Calculated properties

Q: What does PBEsol give for La2FeAlO6 (space group R-3) (remark: not the ground state)?
A: The calculated largest energy gap near the Fermi level is 0.571 eV and the calculated HOMO-LUMO gap is 0.571 eV.

Q: What does r²SCAN give for a sheet of W4S3O5?
A: The calculated largest energy gap near the Fermi level is 1.460 eV and the calculated HOMO-LUMO gap is 1.460 eV.

Task: estimate the SCAN result for P-site Ge in Zn2PI (space group R3m) (substituted fraction x = 1/7) (remark: doubtful: the moment doesn't fit the electron count, so bands are partly filled on this k-mesh).
Answer: calculated largest energy gap near the Fermi level 0.975 eV and calculated HOMO-LUMO gap 0.000 eV

Task: estimate the rSCAN result for CuPt-ordered Ga2PAs (space group R3m).
Answer: calculated largest energy gap near the Fermi level 1.415 eV and calculated HOMO-LUMO gap 1.415 eV
In the lab, Ga2PAs (alloy, F-43m) shows a band gap of 2.0 eV (300 K).

Q: What does PBEsol give for a neutral O vacancy defect (site 2 of 2) in WO3 (space group Cmmm) (32-atom supercell at +0.75% (110) epitaxial strain)?
A: The calculated largest energy gap near the Fermi level is 0.529 eV and the calculated HOMO-LUMO gap is 0.000 eV.
When undoped WO3 (P21/c) is measured, the band gap is 2.6 eV (bulk).

Q: What does HSE06 give for GaAlAs2 (space group P3m1)?
A: The calculated largest energy gap near the Fermi level is 1.686 eV and the calculated HOMO-LUMO gap is 1.686 eV.

Q: What does LDA (VWN) give for Nb substituting for W in a sheet of WSe2 (25% Nb)?
A: The calculated largest energy gap near the Fermi level is 1.586 eV and the calculated HOMO-LUMO gap is 0.000 eV.

Task: estimate the PBEsol result for vacancy-ordered double perovskite Rb2SnBr6 (space group Fm-3m).
Answer: calculated largest energy gap near the Fermi level 1.959 eV and calculated HOMO-LUMO gap 1.128 eV

Task: estimate the r2SCAN+rVV10 result for N-site C (site 1 of 8) in SiGe5N8 (space group Pm) (substituted fraction x = 1/16).
Answer: calculated largest energy gap near the Fermi level 1.325 eV and calculated HOMO-LUMO gap 1.325 eV

Q: What does PBEsol give for Ga-site Fe in GaAlPAs (space group R3m) (substituted fraction x = 1/7) (remark: doubtful: the moment doesn't fit the electron count, so bands are partly filled on this k-mesh)?
A: The calculated largest energy gap near the Fermi level is 0.259 eV and the calculated HOMO-LUMO gap is 0.000 eV.

Q: What does HSE06@PBE give for a neutral S self-interstitial in Zn4SSeTe2 (space group P-42m) (32-atom supercell)?
A: The calculated largest energy gap near the Fermi level is 2.166 eV and the calculated HOMO-LUMO gap is 2.166 eV.

Task: estimate the GLLB-SC result for CdBe3S3Se (space group P3m1).
Answer: calculated largest energy gap near the Fermi level 3.607 eV and calculated HOMO-LUMO gap 3.607 eV